r2SCAN meta-GGA gives SrPdCu4 (P-6m2) an a-axis length of 5.234 Å, a c-axis length of 4.112 Å, a mass density of 7.627 g/cc and a mean nearest-neighbour (NN) spacing of 2.618 Å.

r2SCAN meta-GGA gives Zr4TiTaN6 (Amm2) ((100) in-plane biaxial strain of -1%) an a-axis length of 5.472 Å, a length of lattice vector b of 3.079 Å, a c-axis length of 16.00 Å, a mass density of 8.351 g/cc, a mean nearest-neighbour (NN) spacing of 2.212 Å and a shortest Ti–neighbor distance in the first coordination shell of 2.191 Å.

r2SCAN meta-GGA gives Ag3In2 (Fddd) an a-axis length of 3.082 Å, a length of lattice vector b of 9.881 Å, a c-axis length of 26.36 Å, a mass density of 9.156 g/cc, a mean nearest-neighbour (NN) spacing of 2.855 Å and a minimum nearest-neighbour distance for Ag of 2.829 Å.

r2SCAN meta-GGA predicts that rutile VO2 (P42/mnm) (-0.75% uniaxial strain along [110]) has an a-axis length of 4.527 Å, a c-axis length of 2.843 Å, a mass density of 4.727 g/cc, a mean nearest-neighbour (NN) spacing of 1.913 Å, a shortest O–neighbor distance in the first coordination shell of 1.910 Å and a longest O–neighbour distance in the first coordination sphere of 1.928 Å. As measured, unstrained VO2 (rutile, P42/mnm) has a = 4.556, c = 2.86 Å (high-temperature form). As measured, unstrained VO2 (tetragonal, P42/mnm) has a density of 4.65 g/cm³ (theoretical density).

r2SCAN meta-GGA gives La2Ni4GeSb3 (P-4m2) an a-axis length of 4.412 Å, a c-axis length of 9.966 Å, a mass density of 8.136 g/cc and a mean nearest-neighbour (NN) spacing of 2.680 Å.

r2SCAN meta-GGA gives CoSn2 (I4/mcm) an a-axis length of 6.314 Å, a c-axis length of 5.432 Å, a mass density of 9.089 g/cc, a mean nearest-neighbour (NN) spacing of 2.716 Å, a shortest Sn–neighbor distance in the first coordination shell of 2.716 Å and a longest Sn–neighbour distance in the first coordination sphere of 3.439 Å. In the lab, it shows a = 6.365, c = 5.457 Å (diffraction).

HSE06+D3 gives C4Br2F6Te (C2/c) (at 6 GPa) an a-axis length of 8.843 Å, a length of lattice vector b of 9.793 Å, a c-axis length of 8.846 Å, a mass density of 4.015 g/cc, a mean nearest-neighbour (NN) spacing of 1.576 Å and a shortest F–neighbor distance in the first coordination shell of 1.305 Å.

HSE06 hybrid DFT predicts that Ga3AlAs3Sb (R3m) ((0001) in-plane biaxial strain of +1.2%) has an a-axis length of 4.144 Å, a c-axis length of 40.01 Å, a mass density of 4.878 g/cc, a mean nearest-neighbour (NN) spacing of 2.485 Å, a shortest Al–neighbor distance in the first coordination shell of 2.509 Å and a longest Al–neighbour distance in the first coordination sphere of 2.665 Å.